First-principles data

When molybdenum (Mo) (under 10 GPa pressure) is calculated with DFT-PBEsol, the atomic volume is 15 Å³ per atom. As measured, Mo (Im-3m) at ambient pressure has a volume of 15.58 Å³/atom (diffraction).

When MoPt2Si3 in Pmc21 (+1% uniaxial strain along [100]) is calculated with DFT-PBEsol, the atomic volume is 15 Å³ per atom. Measurements on unstrained MoPt2Si3 (Pmc21) find a volume of 14.57 Å³/atom (293 K, diffraction).

We ran DFT (LDA) on trigonal WMoSe₄ in #164 (under 3 GPa pressure) and found that its hole eff. mass (directional harmonic avg.) is 0.871 m_e.

We ran DFT-PBEsol on ZrO2 in Pca21 and found that its polycrystalline shear wave velocity is 4.141 km/s and its θ_D from the mean sound velocity is 614.0 K. When ZrO2 (phase not stated) is measured, the transverse speed of sound is 3660 m/s (ceramic, sample density 5.70 g/cm3).

We ran DFT-PBE on CsCl-type MgAg (under 6 GPa pressure) and found that its near-Fermi-level density of states (DOS, window half-width ≈ 0.2 eV) is 0.262 states/eV per atom and its mean magnitude of the group velocity on the Fermi surface is 13.44 10⁵ m/s.

We ran DFT (r2SCAN) on orthorhombic Ta₃VS₁₀ in #38 and found that its theoretical band gap is 0.6 eV.

When monoclinic Ge₃Sn in #11 (biaxially strained by +1.6% in the (001) plane) is calculated with DFT (r2SCAN), the near-Fermi-level density of states (DOS, window half-width ≈ 0.2 eV) is 0.084 states/eV per atom, the strain energy E_s is 4.756 meV/atom and the mean biaxial stress (tension positive) is 1.986 GPa.

When tetragonal PbSnO₂Se in #107 (under 9 GPa pressure) is calculated with MACE-MPA-0 (machine-learned potential), the atomic volume is 16 Å³ per atom.

When hexagonal tungsten mononitride (WN) in #194 is calculated with PET-OMat-S (machine-learned potential), the relative energy vs. the P63mc polymorph is -4.85 meV/atom.

When delafossite silver aluminium oxide in #166 is calculated with DFT (LDA), the atomic volume is 11 Å³ per atom. In experiments on AgAlO2 (P63/mmc), the volume is 11.09 Å³/atom (diffraction).

When tetragonal ZrNbN₂ in #123 (biaxially strained by +1.2% in the (001) plane) is calculated with DFT-PBE (remark: without LO-TO splitting), the highest-frequency Γ mode without LO–TO splitting is 504 1/cm.

We ran PET-OMat-S (machine-learned potential) on hexagonal CoAl₇ in #187 and found that its formation energy per atom is -0.1 eV atom⁻¹.

When a 2D form of ZrSSe (isotropic in-plane strain of +1.6%) is calculated with WC+SOC, the theoretical E_g (direct) is 1.118 eV.

When MnRuP2 in P21/m (-4.5% biaxial strain in the (100) plane) is calculated with DFT-PBEsol, the theoretical band gap is 0.0 eV.

When trigonal TaSiC₂ in #156 (ordered P3m1 structure with 38% unlike-atom pairs) is calculated with DFT (r2SCAN), the near-Fermi-level density of states (DOS, window half-width ≈ 0.4 eV) is 0.283 states/eV per atom.

We ran DFT (r2SCAN) on rhombohedral Si₂AlMo₂N₅ in #160 (remark: doubtful: it includes the strain energy of another functional's geometry) and found that its formation energy per atom is -0.6 eV atom⁻¹.

When rhombohedral Li₂BiNbO₆ in #148 is calculated with vdW-DF, the formation energy per atom is -2.0 eV atom⁻¹.

When cubic CsRbO in #216 is calculated with GW (G0W0 from PBEsol), the theoretical E_g (direct) is 3.381 eV.

We ran DFT (LDA) on CsW2O6 in Fd-3m (+2% biaxial strain in the (001) plane) (remark: doubtful: the average over energy may be far from the value at the Fermi level itself, and can even change the other way) and found that its near-Fermi-level density of states (DOS, window half-width ≈ 0.4 eV) is 0.502 states/eV per atom.

When trigonal Sn₆O in #162 (under 2 GPa pressure) is calculated with DFT-PBEsol, the a is 5.915 Å, the lattice constant c is 5.265 Å, the theoretical density is 7.582 g/cc, the avg. NN distance r_NN is 2.445 Å, the distance from oxygen to the closest atom in its first coordination shell is 2.445 Å and the longest O bond length in the first coordination shell is 2.445 Å.

We ran DFT-PBEsol on hexagonal lanthanum tribromide in #176 (ε_biax = +2.4% in the (0001) plane, all other strains zero) and found that its strain energy E_s is 5.678 meV/atom and its mean biaxial stress (tension positive) is 1.235 GPa.

We ran r2SCAN+rVV10 on tetragonal ScAlN₂ in #122 and found that its theoretical E_g (direct) is 3.131 eV.

When ε-elemental manganese (under 6 GPa pressure) is calculated with DFT (LDA), the near-Fermi-level density of states (DOS, window half-width ≈ 0.2 eV) is 1.281 states/eV per atom.

We ran PW91 on chalcopyrite MgSiAs2 in I-42d and found that its theoretical band gap is 1.3 eV. When MgSiAs2 (I-42d) is measured, the optical gap is 1.83 eV (at an unstated temperature).